Al2Ge4O10(O2) (P-1) | DD-RSH-CAM with spin-orbit coupling | calculated energy band gap 7.5 eV
BeCdS2 (I-42d, tetragonal) | r²SCAN | hydrostatic piezoelectric coefficient d_h 0.0 pC/N | maximum shear piezoelectric coefficient 3.83 pC/N | max. thickness-shear k² 0.8 %
VBiSr2O6 (Cmc21, orthorhombic) | r2SCAN+U | calculated density 5.33 g/cm3 | formation energy ΔE_cp relative to the most competing phases -2 meV atom⁻¹
Heusler MnCo2Si | r²SCAN | ΔE_f -0.5 eV atom⁻¹ [measured: formation enthalpy -169.6 kJ/mol (powder, 298 K, high-temperature direct synthesis calorimetry)]
Hf2SiAs3 (P-4m2, tetragonal) | derived from Eliashberg theory (on r2SCAN's linear response, with PBEsol's spin-orbit correction) | defect-free depairing current density j_dp 1.43 MA/cm²
VHfO4 (C2/m, monoclinic) | r2SCAN+U | MFP above which phonons contribute half of κ_L at 300 K from the Boltzmann transport equation with r²SCAN+U 55.6 nm | 4-phonon to total scattering rate ratio τ_4ph⁻¹/τ_tot⁻¹ for heat-carrying modes (phonon BTE, r2SCAN+U, 300 K) 7.9 %
Os2ZrSc (Fm-3m, cubic) | r²SCAN | electron-phonon resistivity at 300 K 5 uOhm cm
Sc2SbS (10-12) surface (P63/mmc, hexagonal) | r²SCAN | surface energy per unit area 0.9 J/m^2
La3Bi2Se (P-3m1) | PBEsol | shear modulus 32 GPa | elastic modulus 81 GPa
dicalcium cuprate (Immm, orthorhombic), gap: own | r2SCAN, with independent particles | layer thickness d (OD = 3, λ = 193 nm) 173 nm | refractive index n of the film at 193 nm 2.00 | film k at 193 nm 0.61
WCs2Se4 (Pnma, orthorhombic) | r2SCAN+rVV10 | cell volume per atom 36 Å3/atom
2H-tungsten diselenide | AMSET (on HSE06's bands) | electron mobility in the photodiode 2325.9 cm²/(V s) | hole mobility in the photodiode 1170.3 cm²/(V s)